MnFe2 (space group Cmmm), +0.5% biaxial strain in the (001) plane by MEAM (force field) → cell volume per atom 12.0 Å³/atom
Nb4VN5 (space group P-6m2), -1% biaxial strain in the (0001) plane by DFT-PBEsol → cell volume per atom 10.1 Å³/atom
L12 Pt3Ga (space group Pm-3m) by DFT-PBEsol → cell volume per atom 14.7 Å³/atom [expt.: Pt3Ga (P4/mbm): volume = 14.76 Å³/atom (diffraction)]
Pt3NiSi4 (space group Pm), -2% biaxial strain in the (001) plane by DFT-PBEsol → cell volume per atom 13.9 Å³/atom
hexagonal close-packed platinum by EAM (force field) → cell volume per atom 15.2 Å³/atom [expt.: Pt (Fm-3m): volume = 15.09 Å³/atom (diffraction)]
rhombohedral LN (space group R3c) by DFT-PBEsol → cell volume per atom 10.5 Å³/atom [expt.: volume = 10.62 Å³/atom (300 K, diffraction)]
ordered Hg0.5Zn0.5S0.5Se0.5 (space group P3m1) by DFT-PBEsol → cell volume per atom 23.9 Å³/atom
Sn3PbSe2Te2 (space group I4/mmm), -1.5% biaxial strain in the (001) plane by optB88-vdW → cell volume per atom 30.8 Å³/atom
δ3-molybdenum mononitride by DFT-PBEsol → cell volume per atom 9.8 Å³/atom [expt.: volume = 10.01 Å³/atom (diffraction)]
RhCo11 (space group Pmm2), at 10 GPa by MACE-MPA-0 (machine-learned potential) → cell volume per atom 10.8 Å³/atom
ordered Zr0.5Ti0.5S2 (space group R-3m) by DFT-r2SCAN → cell volume per atom 18.1 Å³/atom
YbC6 (space group P63/mmc) by DFT-PBEsol → cell volume per atom 10.1 Å³/atom
ordered In0.5Ga0.5P0.5As0.5 (space group R3m) by DFT (LDA) → cell volume per atom 23.6 Å³/atom
alpha-SnO (space group P4/nmm), +0.8% uniaxial strain along [001] by PBE+D3(BJ) → cell volume per atom 17.6 Å³/atom [expt.: unstrained SnO (P4/nmm): volume = 17.48 Å³/atom (diffraction)]
Ru3IrO8 (space group C2/m), +1.5% biaxial strain in the (001) plane by DFT-r2SCAN → cell volume per atom 10.6 Å³/atom
ordered Ga0.75Al0.25N (space group P-43m), +1.6% biaxial strain in the (001) plane by PET-MAD-S 1.6+D3(BJ) (machine-learned potential) → cell volume per atom 11.2 Å³/atom